Computed values

Sc4OSe5 in C2/m | HSE06 | calculated band gap: 1.24 eV
B2 MgTl in Pm-3m | r2SCAN | formation energy: -0.03 eV per atom [lab value: formation enthalpy = -12 kcal/mol (298 K)]
Ca3SiO in C222_1 | HSE06 | calculated least direct gap: 0.98 eV | density: 2.60 g/cm³ [lab value: Ca3SiO (Pnma): band gap = 0.87 eV (powder, diffuse reflectance)]
ZnThN2 in R-3m | r2SCAN+rVV10 | formation energy: -1.14 eV per atom
Cs2PbF4 in Aea2 | r2SCAN (remark: without LO-TO splitting) | highest zone-center phonon frequency: 408 cm⁻¹
Y2ScS2 in I4/mmm | r2SCAN | formation energy: -1.78 eV per atom
Ba2CuIrN2 in Pmmm | r2SCAN | volume: 20.1 Å³ per atom
K2TeOF4 in Cmcm | r2SCAN+rVV10 | density: 3.68 g/cm³ | energy above competing phases: 10 meV/atom | cohesive energy: 3.83 eV/atom
double perovskite K2NaAlH6 | HSE06 | calculated least direct gap: 3.89 eV | density: 1.69 g/cm³ | energy above competing phases: -23 meV/atom
SrPd2Ge2 in I4/mmm | PBEsol | logarithmic mean energy of the phonons that couple: 9.0 meV | London penetration depth without defects: 48 nm | coherence length without defects: 190 nm | spread of the superconducting gap over the Fermi surface: 61 % | product of λ and the phonons' mean square energy: 112 meV²
LiLa3Sb2Te2 in P4/mmm | a learned potential, at 300 K with vibrations, on a structure that the potential relaxed and DFT didn't | volume at 300 K with vibrations by a learned potential: 33.35 Å³ per atom
AgSnSeI in P3m1 | r2SCAN | formation energy: -0.30 eV per atom
Sr2AsI in R-3m | HSE06 | calculated band gap: 2.10 eV
ordered In2Te0.5Se2.5 in P1 | r2SCAN+rVV10 | density: 5.38 g/cm³ | energy above competing phases: 13 meV/atom | cohesive energy: 3.28 eV/atom
TlBaLaF6 in P-6 | r2SCAN | energy above competing phases: 0 meV/atom
BaCdTi2O6 in Pmc2_1 | r2SCAN | formation energy: -2.91 eV per atom